Simulation summary

| Crystal | experiment | Method | Density [g/cm³] | Mean distance to the nearest neighbour [Å] | Lattice constant a [Å] | Lattice constant c [Å] | Mean distance from the Co site to its 4 nearest neighbours [Å] |
|---|---|---|---|---|---|---|---|
| ThCr2Si2-type LaCo2P2 | a = 3.815, c = 11.04 Å | DFT-PBEsol | 6.884 | 2.371 | 3.726 | 11.07 | 2.191 |